Simulation summary

We ran DFT-PBEsol on TaPtSi2 in P4/mmm and found that its density of states within about 0.2 eV of the Fermi energy is 0.499 states/eV per atom and its average v_F is 5.438 10⁵ m/s. When cassiterite (SnO2) is calculated with SevenNet-0 (machine-learned potential), the G_Hill is 77.36 GPa, the E_Hill is 201.2 GPa, the elastic stiffness constant C11 is 206.8 GPa, the elastic stiffness constant C12 is 136.6 GPa, the elastic stiffness constant C13 is 128.7 GPa and the elastic stiffness constant C33 is 339.7 GPa. As measured, SnO2 (P42/mnm) has a shear modulus of 101.8 GPa (rutile), a Young's modulus of 263 GPa (298 K), a C11 of 261.7 GPa (cassiterite (rutile structure), 298 K), a C12 of 177.2 GPa (single crystal), a C13 of 155.5 GPa (cassiterite (rutile structure), 298 K) and a C33 of 449 GPa (single crystal, ultrasonic pulse superposition). We ran DFT-PBEsol on an isolated sheet of CuInP2Se6 (+2% uniaxial strain along the shortest lattice vector) and found that its electron effective mass m* is 0.17 m_0. We ran DFT-PBEsol on CdHgZnS3 in P3m1 and found that its calculated energy gap is 0.34 eV. When Te-I is calculated with DFT-PBEsol, the lattice parameter a is 4.297 Å, the c-axis lattice parameter is 5.951 Å and the density ρ is 6.682 g/cc. In the lab, Te (P3221) shows a = 4.457, c = 5.927 Å (trigonal (A8)) and a density of 6.24 g/cm³ (hexagonal-rhombohedral, 293 K). We ran HSE06@PBE on HfWO5 in Pm (+2.4% shear strain between [010] and [001]) and found that its calculated energy gap is 3.32 eV. When ordered NbW0.5Mo0.5O4 in Pmmm is calculated with DFT-PBEsol, the density ρ is 7.269 g/cc, the mean nearest-neighbor separation is 1.990 Å, the lattice parameter a is 2.789 Å, the b lattice parameter is 6.962 Å, the c-axis lattice parameter is 6.984 Å and the average of the 6 shortest interatomic distances from the Mo site is 2.037 Å. We ran DFT-PBE on Ba2HfNbO6 in P4/mmm and found that its calculated energy gap is 0.00 eV. We ran PBE+U on RbAgCrO3 in Pnma and found that its net magnetic moment μ is 0.33 μB per atom. We ran DFT-PBEsol on Cd6S2Se3Te in P3m1 and found that its density ρ is 5.452 g/cc, its mean nearest-neighbor separation is 2.599 Å, its lattice parameter a is 4.289 Å, its c-axis lattice parameter is 21.09 Å and its average of the 4 shortest interatomic distances from the Cd site is 2.633 Å. We ran PBE+D3 on Ga5AlN6 in P3m1 and found that its electron effective mass m* is 0.20 m_0. We ran DFT-r2SCAN on Ni3AuSn2 in P-3m1 and found that its density of states within about 0.2 eV of the Fermi energy is 0.405 states/eV per atom.